Benchmark for RbBiGeS4 (P21/c)

Volume
- calculated, r2SCANh: 28.28 Å³/atom
- calculated, revPBE+D3: 26.42 Å³/atom
- calculated, DFT-PBE: 29.22 Å³/atom
- calculated, optB88-vdW: 27.35 Å³/atom
- calculated, PBE0: 29.06 Å³/atom
- calculated, DFT-HSE06: 29.1 Å³/atom
- calculated, revPBE: 32.62 Å³/atom
- calculated, DFT-PBEsol: 26.84 Å³/atom
- calculated, rev-vdW-DF2: 27.09 Å³/atom
- calculated, HSE06+D3: 25.78 Å³/atom
- calculated, DFT-r2SCAN: 28.26 Å³/atom
- calculated, HSEsol: 27.09 Å³/atom
- calculated, DFT (LDA): 25.42 Å³/atom
- calculated, revTPSS: 27.89 Å³/atom
- measured: 27.41 Å³/atom (153 K, diffraction)